Rb4PtAs2 (R-3m) was studied in DFT (PBEsol), where its calculated band gap equals 0.00 eV.

The (010) facet of Sn6SSe5 (C2/m) (18.9-Å-thick slab) was studied in DFT (r2SCAN), where its calculated band gap equals 0.00 eV.

The (110) surface of TaPt2 (Immm) (11.4 Å film) was studied in r2SCAN+SOC, where its calculated band gap equals 0.00 eV.

GaAl3N3P (Pm) was studied in hybrid DFT (HSE06), where its calculated band gap equals 0.92 eV.

As measured, RbLaS2 (R-3m) has a band gap of 3.84 eV (doped, band edge in photoluminescence excitation). Within hybrid DFT (HSE06), the (11-20) facet of RbLaS2 (R-3m) (4.3-Å-thick slab) is found to have a calculated band gap of 3.79 eV.

The (10-10) facet of AuBi2Sb (R-3m) (5.0-Å-thick slab) was studied in HISS, where its calculated band gap equals 0.00 eV.

Within hybrid DFT (HSE06), the (010) surface of Na2Li2NpO5 (Cm) (9.0 Å film) is found to have a calculated band gap of 3.64 eV.

The (001) facet of YRe4Si2 (P4_2/mnm) (8.2-Å-thick slab) was studied in SG4, where its calculated band gap equals 0.00 eV.

A (101)-cut slab of RhAuIn4 (slab thickness ca. 7 Å, Miller indices {111} in the underlying cubic lattice, Ga substitution at the outermost In positions) was studied in hybrid DFT (HSE06), where its calculated band gap equals 0.00 eV.

Within MGGAC, the (110) surface of TiTaMoRh (F-43m) (4.4 Å film) is found to have a calculated band gap of 0.00 eV.

The (11-20) facet of InAl2P2Sb (P3m1) (4.1-Å-thick slab) was studied in HSE12, where its calculated band gap equals 2.70 eV.

Within hybrid DFT (HSE06), the (110) surface of In2AlP3 (Cmc21) (4.0 Å film) is found to have a calculated band gap of 2.93 eV.

The (11-20) surface of TaNb2VN4 (P3m1) (7.2 Å film) was studied in DFT (r2SCAN) (remark: doubtful), where its calculated band gap equals 0.00 eV.

Within HSE06+D3, a two-dimensional (2D) nanosheet of BiNO4 (Aem2) (layer number N = 1) is found to have a calculated band gap of 4.41 eV.

Within B1WC, Na3VTe4 (R3m) is found to have a calculated band gap of 0.99 eV.

Within DFT (LDA), the (010) surface of V3B4 (Immm) (4.5 Å film) is found to have a calculated band gap of 0.00 eV.

CsCuTiSe3 (P2_1/m) was studied in hybrid DFT (HSE06), where its calculated band gap equals 0.84 eV.

Within hybrid DFT (HSE06), the (101) facet of SrRuGa (P4/nmm) (15.1-Å-thick slab) is found to have a calculated band gap of 0.00 eV.

Within HSE03, the (11-20) facet of Ti4CuAl3 (R3m) (5.7-Å-thick slab) is found to have a calculated band gap of 0.00 eV.

Sc2Ni2GaSi (C2/m) was studied in DFT (r2SCAN), where its calculated band gap equals 0.00 eV.

Measurements on bulk BeO (wurtzite, P63mc) find a band gap of 10.6 eV. Within HISS, the (110) facet of zincblende BeO (10.8-Å-thick slab) is found to have a calculated band gap of 8.26 eV.

As measured, bulk NbAs2 (C2/m) has a band gap of 0 eV (a metal, no gap). Within DFT (PBEsol), the (100) surface of NbAs2 (C2/m) (16.3 Å film) is found to have a calculated band gap of 0.00 eV.

Within AM05, the (11-20) facet of FeCoPt (P-6m2) (6.1-Å-thick slab) is found to have a calculated band gap of 0.00 eV.

The (11-20) facet of SrGaSi (P-6m2) (4.2-Å-thick slab) was studied in hybrid DFT (HSE06), where its calculated band gap equals 0.00 eV.

Tl2MnSnCl6 (R-3) was studied in HISS (remark: not the ground state), where its calculated band gap equals 3.24 eV.

The (100) facet of CaMgCu (Pbcm) (17.1-Å-thick slab) was studied in DFT (PBEsol), where its calculated band gap equals 0.00 eV.

The (100) surface of WPt2Ni (I4/mmm) (7.6 Å film) was studied in hybrid DFT (HSE06), where its calculated band gap equals 0.00 eV.

Within hybrid DFT (HSE06), the (110) facet of MgHfCuZn (F-43m) (9.0-Å-thick slab) is found to have a calculated band gap of 0.00 eV.

A two-dimensional (2D) nanosheet of NbSn2S6 (C2/m) (number of layers: 2) was studied in HSE06+D3(BJ), where its calculated band gap equals 0.00 eV.

A (001)-cut slab of Au2Ag3Zn6 (with a thickness of about 10 Å, orientation given in the ordered crystal's own axes) was studied in hybrid DFT (HSE06), where its calculated band gap equals 0.00 eV.

The (010) surface of Ta2W2C3Si (C2/m) (6.1 Å film) was studied in HSE12s, where its calculated band gap equals 0.00 eV.

Na2MgCl2Br2 (Cmmm) was studied in hybrid DFT (HSE06), where its calculated band gap equals 5.81 eV.